intermetallic AuCu2In (No. 156); r²SCAN; mean density of states in a window of roughly ±0.2 eV centred on EF 0.259 states/eV per atom
intermetallic CsAu2 (No. 191); PBE; mean density of states in a window of roughly ±0.2 eV centred on EF 0.211 states/eV per atom
rock-salt TaC (Fm-3m); r²SCAN; mean density of states in a window of roughly ±0.2 eV centred on EF 0.302 states/eV per atom; average Fermi velocity 10.01 10⁵ m/s; Drude plasma energy ħω_p averaged over directions 8.469 eV; directionally averaged resistivity–mean free path product 6.932 10⁻¹⁶ Ω m² [experiment: plasma energy 7.9 eV (fit to optical phase data)]
hafnium germanide (Hf2Ge) (No. 140); r²SCAN; mean density of states in a window of roughly ±0.2 eV centred on EF 0.325 states/eV per atom; Drude plasma energy ħω_p averaged over directions 3.769 eV; in-plane Drude plasma frequency 2.867 eV; ħω_p,c 5.115 eV; directionally averaged resistivity–mean free path product 19.27 10⁻¹⁶ Ω m²; ρλ perpendicular to the c-axis 30.07 10⁻¹⁶ Ω m²
intermetallic LuTl3 (No. 221), constrained to the LuIn3 lattice; PW91 (remark: doubtful); mean density of states in a window of roughly ±0.2 eV centred on EF 0.411 states/eV per atom; average Fermi velocity 7.796 10⁵ m/s
TiMoCu2 (Pmmm); PBEsol; mean density of states in a window of roughly ±0.2 eV centred on EF 0.978 states/eV per atom; average Fermi velocity 3.667 10⁵ m/s; shear modulus (VRH average) 60.81 GPa; Hill Young's modulus EH 164.1 GPa; Drude plasma energy ħω_p averaged over directions 6.201 eV; directionally averaged resistivity–mean free path product 6.103 10⁻¹⁶ Ω m²
tin arsenide (SnAs) (No. 107), constrained to the SnP lattice; PBE; mean density of states in a window of roughly ±0.2 eV centred on EF 0.240 states/eV per atom; average Fermi velocity 14.39 10⁵ m/s; Drude plasma energy ħω_p averaged over directions 7.569 eV; in-plane Drude plasma frequency 8.947 eV; ħω_p,c 3.429 eV; directionally averaged resistivity–mean free path product 12.51 10⁻¹⁶ Ω m²
HfB (Fm-3m), on the lattice of HfC; PBE; mean density of states in a window of roughly ±0.2 eV centred on EF 0.492 states/eV per atom; average Fermi velocity 7.279 10⁵ m/s
lanthanum boride (LaB6) (No. 221), +1% axial strain in the [001] direction; PBEsol+SOC; mean density of states in a window of roughly ±0.2 eV centred on EF 0.131 states/eV per atom
intermetallic TiTaRu2 (No. 123); r²SCAN; mean density of states in a window of roughly ±0.2 eV centred on EF 0.713 states/eV per atom; average Fermi velocity 3.200 10⁵ m/s; Drude plasma energy ħω_p averaged over directions 4.500 eV; in-plane Drude plasma frequency 4.544 eV; ħω_p,c 4.411 eV; directionally averaged resistivity–mean free path product 10.81 10⁻¹⁶ Ω m²
C15 Laves phase BaRh2, constrained to the SrRh2 lattice; PBEsol; mean density of states in a window of roughly ±0.2 eV centred on EF 1.231 states/eV per atom; Drude plasma energy ħω_p averaged over directions 3.969 eV; directionally averaged resistivity–mean free path product 9.214 10⁻¹⁶ Ω m²
B27 TiSi; LDA; mean density of states in a window of roughly ±0.2 eV centred on EF 0.301 states/eV per atom
shandite-type Ni3Sn2S2, under 2.5 GPa pressure; r²SCAN; mean density of states in a window of roughly ±0.2 eV centred on EF 0.425 states/eV per atom
PbAlGeH (No. 156); PBEsol; mean density of states in a window of roughly ±0.2 eV centred on EF 0.118 states/eV per atom
lanthanum telluride (LaTe) (No. 225), constrained to the InTe lattice; LDA; mean density of states in a window of roughly ±0.2 eV centred on EF 0.576 states/eV per atom; average Fermi velocity 7.452 10⁵ m/s
antiperovskite ZnCNi3; LDA; mean density of states in a window of roughly ±0.2 eV centred on EF 0.811 states/eV per atom
hafnium ruthenium nickel silicide (HfRuNiSi2) (No. 119); revPBE; mean density of states in a window of roughly ±0.2 eV centred on EF 0.482 states/eV per atom
intermetallic CoW2 (No. 225); r²SCAN; mean density of states in a window of roughly ±0.2 eV centred on EF 1.361 states/eV per atom; average Fermi velocity 3.638 10⁵ m/s; Drude plasma energy ħω_p averaged over directions 6.419 eV; directionally averaged resistivity–mean free path product 6.131 10⁻¹⁶ Ω m²
O1-LiTiS2; LDA (VWN); mean density of states in a window of roughly ±0.2 eV centred on EF 0.489 states/eV per atom; average Fermi velocity 3.891 10⁵ m/s
CaF2-type PtAl2, under 1.5 GPa pressure; r²SCAN; mean density of states in a window of roughly ±0.2 eV centred on EF 0.373 states/eV per atom; average Fermi velocity 10.40 10⁵ m/s; Drude plasma energy ħω_p averaged over directions 8.186 eV; directionally averaged resistivity–mean free path product 8.170 10⁻¹⁶ Ω m²
face-centered cubic K; PBEsol; mean density of states in a window of roughly ±0.2 eV centred on EF 0.756 states/eV per atom; average Fermi velocity 8.096 10⁵ m/s; Drude plasma energy ħω_p averaged over directions 4.220 eV; directionally averaged resistivity–mean free path product 21.87 10⁻¹⁶ Ω m² [experiment: K (Im-3m): plasma energy 3.84 eV (300 K, extrapolated from infrared, Drude fit from infrared)]
LaNi2B2C (No. 139); PBEsol; mean density of states in a window of roughly ±0.2 eV centred on EF 0.369 states/eV per atom; shear modulus (VRH average) 70.62 GPa; Hill Young's modulus EH 187.5 GPa; elastic stiffness constant C11 290.9 GPa; elastic stiffness constant C12 124.0 GPa; elastic stiffness constant C13 136.6 GPa
Pt (No. 225); PBE; mean density of states in a window of roughly ±0.2 eV centred on EF 1.869 states/eV per atom; average Fermi velocity 4.141 10⁵ m/s
beta-Sn (I41/amd), +2.4% biaxial strain in the (001) plane; PBE+D3(BJ); mean density of states in a window of roughly ±0.2 eV centred on EF 0.492 states/eV per atom; average Fermi velocity 12.83 10⁵ m/s; Drude plasma energy ħω_p averaged over directions 9.142 eV; in-plane Drude plasma frequency 9.431 eV; ħω_p,c 8.534 eV; directionally averaged resistivity–mean free path product 8.118 10⁻¹⁶ Ω m²
titanium aluminum boride (Ti3AlB) (No. 221); r²SCAN; mean density of states in a window of roughly ±0.2 eV centred on EF 0.554 states/eV per atom; Drude plasma energy ħω_p averaged over directions 3.392 eV; directionally averaged resistivity–mean free path product 14.92 10⁻¹⁶ Ω m²
AgCuSi (P63/mmc); PBEsol; mean density of states in a window of roughly ±0.2 eV centred on EF 0.312 states/eV per atom; elastic stiffness constant C11 190.4 GPa; elastic stiffness constant C12 120.4 GPa; elastic stiffness constant C13 100.5 GPa; elastic stiffness constant C33 135.3 GPa; elastic stiffness constant C44 -3.91 GPa
Ru2CuNi (P3m1); PBE; mean density of states in a window of roughly ±0.2 eV centred on EF 1.124 states/eV per atom; average Fermi velocity 3.077 10⁵ m/s
hcp Ag (P63/mmc); PBEsol; mean density of states in a window of roughly ±0.2 eV centred on EF 0.279 states/eV per atom; shear modulus (VRH average) 35.92 GPa; Hill Young's modulus EH 97.91 GPa; elastic stiffness constant C11 176.9 GPa; elastic stiffness constant C12 106.1 GPa; elastic stiffness constant C13 78.27 GPa [experiment: Ag (Fm-3m): shear modulus 30.3 GPa (293 K, isotropic aggregate); Ag (fcc, Fm-3m): Young's modulus 81 GPa (293 K)]
L12 ScPt3, +4.5% axial strain in the [001] direction; RPBE; mean density of states in a window of roughly ±0.2 eV centred on EF 0.684 states/eV per atom; average Fermi velocity 3.812 10⁵ m/s
alpha-Ti (No. 194); WC; mean density of states in a window of roughly ±0.2 eV centred on EF 1.060 states/eV per atom; average Fermi velocity 2.599 10⁵ m/s; Drude plasma energy ħω_p averaged over directions 3.942 eV; in-plane Drude plasma frequency 3.912 eV; ħω_p,c 4.003 eV; directionally averaged resistivity–mean free path product 11.40 10⁻¹⁶ Ω m² [experiment: plasma energy 2.52 eV (Drude fit by eye to infrared optical constants)]
hcp Cd, (10-10) biaxial strain, ε = -1.5%; RPBE+D3 (remark: doubtful); mean density of states in a window of roughly ±0.2 eV centred on EF 0.302 states/eV per atom; elastic strain energy 2.227 meV per atom
face-centered cubic Zr; PBEsol; mean density of states in a window of roughly ±0.2 eV centred on EF 1.426 states/eV per atom; average Fermi velocity 5.074 10⁵ m/s; Drude plasma energy ħω_p averaged over directions 6.890 eV; directionally averaged resistivity–mean free path product 5.684 10⁻¹⁶ Ω m²